DFT results

Formula & Space group & System & measured & Theory & Remark & Result \\
\hline
AlTaO4 & C2/c & +1.5% biaxial strain in the (001) plane & - & HSE06@PBE & - & calculated minimum direct band gap 5.394 eV \\
trigonal AuSbPF & P3m1 & - & - & PBE+D3(BJ) & - & atomic volume 22 A^3/atom \\
GeSSe & - & free-standing 2D crystal & - & DFT-PBE & - & average nearest-neighbor distance ⟨dNN⟩ 2.494 angstrom; out-of-plane distance between the outermost atoms 2.914 angstrom; lattice constant a 3.537 angstrom; ⟨d⟩ from the Ge site to its 6 NNs 2.510 angstrom \\
anatase-type ZrO2 & I41/amd & - & ZrO2 (phase not stated): band gap = 5.8 eV & DFT-r2SCAN & - & calculated energy gap 4.5 eV \\
Sn3C2Ge & P3m1 & at 12 GPa & - & DFT-r2SCAN & - & calculated energy gap 0.0 eV \\
double perovskite LiLa2RuO6 & - & biaxially strained by -0.75% in the (100) plane & unstrained LiLa2RuO6 (P21/c): volume = 12.20 Å³/atom (diffraction) & DFT-PBE & not the ground state & atomic volume 12 A^3/atom \\
cubic ordered Ga0.25Sc0.75N & P-43m & - & - & DFT (LDA) & - & directional harmonic mean hole mass ⟨1/mh*⟩⁻¹ 2.262 m_0 \\
cubic Ba3CdF8 & Pm-3m & - & - & DFT-PBE & - & ε(0) 11 \\
hexagonal NbFe6Si6 & P6/mmm & same cell size and shape as NbFe6Ge6 & - & DFT-PBEsol & - & net magnetic moment μ 0.6 μB per atom \\
tetragonal TaVS5 & I4mm & under an applied pressure of 2 GPa & - & DFT-PBE & - & mean density of states in a window of roughly ±0.2 eV centred on EF 0.570 states/eV per atom \\
rhombohedral MnNiSe2 & R-3m & - & - & optB88-vdW & doubtful & formation energy per atom -0.3 eV per atom \\
orthorhombic Cs3NiPb4 & Cmcm & - & - & DFT-PBE & - & lattice constant a 7.696 angstrom; length of lattice vector b 17.22 angstrom; c 9.985 angstrom \\
monoclinic Y2TaAsO8 & Cm & same cell size and shape as Y2TaPO8 & - & HSEsol & - & calculated minimum direct band gap 5.096 eV \\
HfGeSi4N8 & R3m & -3% biaxial strain in the (10-10) plane & - & DFT (LDA) & - & directional harmonic mean hole mass ⟨1/mh*⟩⁻¹ 0.823 m_0; E(ε) − E(0) 32.73 meV per atom; average of the two in-plane principal stresses (tension taken as positive) -19.52 GPa \\
wurtzite InAs & P63mc & - & InAs (F-43m): Young's modulus = 76 GPa (polycrystal); InAs (zincblende, F-43m): shear modulus = 31.4 GPa (isotropic polycrystal average) & CHGNet 0.3.0 (machine-learned potential) & - & Hill-averaged shear modulus GH 5.10 GPa; E_Hill 14.54 GPa; C11 39.54 GPa; C12 29.71 GPa; C13 27.35 GPa; C33 46.15 GPa \\
cubic zinc sulfate & F-43m & - & ZnSO4 (orthorhombic, Pnma): formation enthalpy = -978.2 kJ/mol, or -1.69 eV/atom (298 K) & DFT (LDA) & doubtful: it includes the strain energy of another functional's geometry & formation energy per atom -1.6 eV per atom \\
monoclinic MnSb2S4 & - & under biaxial strain of +1.5% in the (001) plane, other dimensions fixed & - & r2SCAN+rVV10 & - & maximum local spin moment 4.407 μB; E(ε) − E(0) 3.263 meV per atom; average of the two in-plane principal stresses (tension taken as positive) 1.482 GPa \\
HfVS4 & - & sheet, on the lattice of HfVSe4 & - & DFT (LDA) & - & net magnetic moment μ 0.2 μB per atom \\
fluorite-type nickel disilicide & - & biaxially strained by -0.75% in the (001) plane & - & DFT (LDA) & - & mean density of states in a window of roughly ±0.2 eV centred on EF 0.298 states/eV per atom; avg. Fermi velocity vF 6.889 10⁵ m/s; E(ε) − E(0) 0.673 meV per atom; average of the two in-plane principal stresses (tension taken as positive) -1.121 GPa \\
InAl3O6 & R3 & -1.5% biaxial strain in the (10-10) plane & - & DFT-PBE & doubtful & directional harmonic mean hole mass ⟨1/mh*⟩⁻¹ 1.984 m_0 \\
KRbSn2O3 & R-3m & - & - & DFT (LDA) & without LO-TO splitting & highest Γ-point phonon frequency 719 1/cm \\
δ-WN & P-6m2 & +1% biaxial strain in the (0001) plane & - & DFT-PBE & - & lowest zone-centre optic mode frequency (negative when imaginary) 438.7 1/cm \\
platinum & - & - & bulk modulus = 278.3 GPa (298 K, isothermal) & WC & - & K0 282 GPa \\
trigonal ordered In1.5Al0.5NP & P3m1 & - & - & RPBE & - & mean density of states in a window of roughly ±0.2 eV centred on EF 0.082 states/eV per atom \\